DFT results

[HSE06 hybrid DFT] CdAs2 [Pna21], (110) surface, 9.9 Å film: computed E_gap = 1.58 eV; vs experimental value: bulk CdAs2 (I4122): band gap = 1.0 eV (298 K)
[r2SCAN meta-GGA] RhIrRuZr [Pmmm]: computed E_gap = 0.00 eV
[optPBE-vdW] Ni4PdSc [F-43m]: computed E_gap = 0.00 eV
[GGA-PBEsol] TiCaO3 [R-3], (10-11)-oriented surface, 13.1 Å thick film: computed E_gap = 3.60 eV; vs experimental value: bulk TiCaO3 (Pnma): band gap = 3.6 eV (approximate)
[HSE06 hybrid DFT] AgScSrTe3 [P21/m], (010)-oriented surface, 8.5 Å thick film: computed E_gap = 2.08 eV
[r2SCAN meta-GGA] Mg5La2Sc [I4/mmm], (100) surface, 10.0 Å film: computed E_gap = 0.00 eV
[HSE06 hybrid DFT] GaSr2SbP [P21/m], (010)-oriented surface, 8.8 Å thick film: computed E_gap = 1.21 eV
[HSE06 hybrid DFT] PtIr2Ti3 [P4/mmm], (110)-oriented surface, 8.1 Å thick film: computed E_gap = 0.00 eV
[rSCAN] YFBr2 [P63/mmc]: computed E_gap = 4.35 eV
[HSE06 hybrid DFT] Li3ClI2 [Imm2], (100)-oriented surface, 8.6 Å thick film: computed E_gap = 5.51 eV
[HSE06 hybrid DFT] VCdO3 [Pnma], (100)-oriented surface, 21.4 Å thick film: computed E_gap = 2.49 eV
[HSEsol] Pt4Si [P4/nmm], (100)-oriented surface, 3.9 Å thick film: computed E_gap = 0.00 eV
[GGA-PBEsol] PbBrI [P-62m]: computed E_gap = 1.67 eV
[HSE06 hybrid DFT] Cr2CoTe4, thin (001)-oriented layer, roughly 12 angstroms thick, using the ordered phase's crystallographic axes: computed E_gap = 0.00 eV
[r2SCAN meta-GGA] Zn4Au2EuSrGe2 [Amm2]: computed E_gap = 0.00 eV
[r2SCAN+SOC] Nb2HfGe [Cmcm], (001)-oriented surface, 8.1 Å thick film: computed E_gap = 0.00 eV
[HSE06 hybrid DFT] WTi2CaO8 [C2/m], (100)-oriented surface, 7.0 Å thick film: computed E_gap = 4.32 eV
[r2SCAN meta-GGA] NiMn2Cr [Fm-3m], (110)-oriented surface, 6.0 Å thick film: computed E_gap = 0.00 eV
[r2SCAN meta-GGA] α′-Ga2S3 [Cc]: computed E_gap = 2.33 eV; vs experimental value: band gap = 3.2 eV
[HSEsol] PbSbO2I [P21/m], (010)-oriented surface, 10.6 Å thick film: computed E_gap = 3.11 eV; vs experimental value: bulk PbSbO2I (alloy, I4/mmm): band gap = 2.48 eV (UV/Vis diffuse reflectance)
[HSE06 hybrid DFT] wurtzite BAs: computed E_gap = 1.79 eV; vs experimental value: BAs (zincblende, F-43m): band gap = 1.83 eV (single crystal, UV-Vis transmission)
[HISS] GaInSSe [Pmn21], (100)-oriented surface, 9.7 Å thick film: computed E_gap = 2.00 eV
[HSEsol] BiSbSTe2, 2D sheet: computed E_gap = 1.21 eV
[HISS+SOC] HgSe [Pmmn], (100)-oriented surface, 8.7 Å thick film: computed E_gap = 1.64 eV; vs experimental value: bulk HgSe (F-43m): band gap = 0.0 eV (zero-gap material)